MACE-MPA-0 (machine-learned potential) predicts that LuBaP2O8 (space group P-3m1, #164) has a volume of 16.3 Å³ per atom.

r2SCAN meta-GGA gives Sn3SSeTe (space group C2/m, #12) (ordered C2 structure with 57% unlike-atom pairs) (remark: doubtful: the cell's symmetry or starting geometry may have kept it from a lower structure) a volume of 28.1 Å³ per atom.

GGA-PBEsol gives Fe4ReV5 (space group P4/mmm, #123) a volume of 11.9 Å³ per atom.

GGA-PBEsol predicts that FeNb5 (space group C2/m, #12) has a volume of 16.2 Å³ per atom.

r2SCAN meta-GGA predicts that beta-trigermanium tetranitride has a volume of 12.4 Å³ per atom.

GGA-PBEsol gives Ga3CoSc3Ge2 (space group P-62m, #189) a volume of 16.3 Å³ per atom.

r2SCAN meta-GGA gives Ti5Si (space group R32, #155) (5 GPa) a volume of 15.6 Å³ per atom.

GGA-PBEsol gives Hg5Pb3S7Se (space group P3m1, #156) a volume of 28.9 Å³ per atom.

GGA-PBEsol predicts that ZnUBa2O6 (space group Fm-3m, #225) ((001) in-plane biaxial strain of +1.5%) has a volume of 14.7 Å³ per atom.

HSE06 hybrid DFT predicts that Ta2Co4Si3Ge (space group Amm2, #38) has a volume of 12.6 Å³ per atom.

PET-OMAD-S (machine-learned potential) predicts that Pt6Ag2Zn (space group Fmmm) has a volume of 15.1 Å³ per atom.

r2SCAN meta-GGA predicts that Co2CrGe (space group P4/mmm, #123) ((110) in-plane biaxial strain of -1.6%) has a volume of 11.4 Å³ per atom.

GGA-PBEsol gives HgZn5Se3Te3 (space group P3m1, #156) (0.5 GPa) a volume of 25.8 Å³ per atom.

GGA-PBEsol predicts that W2Nb2CN2 (space group C2, #5) (C2 ordered phase) has a volume of 11.4 Å³ per atom.

HISS gives CaNiSi2 (space group Cmcm) a volume of 16.5 Å³ per atom.

GGA-PBEsol gives AlIn3P4 (space group Cmmm, #65) a volume of 19.3 Å³ per atom.

HSE06 hybrid DFT predicts that AlPbRh4Sc2 (space group P4/mmm, #123) has a volume of 15.8 Å³ per atom.

HSE06 hybrid DFT predicts that MgAg2SiTe4 (space group I-42m) has a volume of 31.3 Å³ per atom.

MACE-MPA-0 (machine-learned potential) predicts that PbInCa (space group P63/mmc, #194) (2 GPa) has a volume of 28.4 Å³ per atom.

r2SCAN meta-GGA gives AlCuCo (space group P3m1, #156) a volume of 12.4 Å³ per atom.

GGA-PBEsol gives TiSiC2 (space group P63mc) a volume of 11.6 Å³ per atom.

r2SCAN+D3(BJ) gives silicon(IV) selenide (space group P-3m1, #164) (ε_[11-20] = -2%, uniaxial) a volume of 21.2 Å³ per atom. As measured, unstrained SiSe2 (Ibam) has a volume of 28.25 Å³/atom (diffraction).

GGA-PBEsol predicts that GaNiW6 (space group Pm-3, #200) ((110) in-plane biaxial strain of +3.6%) has a volume of 15.5 Å³ per atom.

r2SCAN meta-GGA predicts that Zn3SnSe2Te2 (space group P4/mmm) has a volume of 23.6 Å³ per atom.

r2SCAN meta-GGA predicts that Hf2Sc3N4 (space group R-3m, #166) has a volume of 12.9 Å³ per atom.

SevenNet-l3i5 (machine-learned potential) predicts that Rb2KCs3O6 (space group Imm2, #44) has a volume of 25.2 Å³ per atom.

HSE06 hybrid DFT gives Zn4Ag4Li (space group I4/mmm, #139) a volume of 15.9 Å³ per atom.

r2SCAN meta-GGA predicts that Mn6Te5S (space group R32, #155) (remark: not the ground state; doubtful: it relaxed to a cell whose proportions differ from the given one's by over 8%) has a volume of 24.2 Å³ per atom.

r2SCAN meta-GGA predicts that Cu3AlGa2Te6 (space group Cm) (Cm order with 40% unlike pairs) has a volume of 27.6 Å³ per atom.

MACE-MPA-0 (machine-learned potential) predicts that Sn4CdPbS6 (space group P2/m, #10) (2 GPa) has a volume of 23.9 Å³ per atom.

r2SCAN+rVV10 predicts that boron monophosphide (space group P63/mmc, #194) ((0001) in-plane biaxial strain of +0.75%) has a volume of 17.8 Å³ per atom. As measured, unstrained BP (F-43m) has a volume of 11.77 Å³/atom (diffraction).

r2SCAN-L predicts that neptunium(III) bromide (space group P63/m, #176) ((0001) in-plane biaxial strain of +2.4%) has a volume of 30.9 Å³ per atom. In experiments on unstrained NpBr3 (P63/m), the volume is 29.73 Å³/atom (diffraction).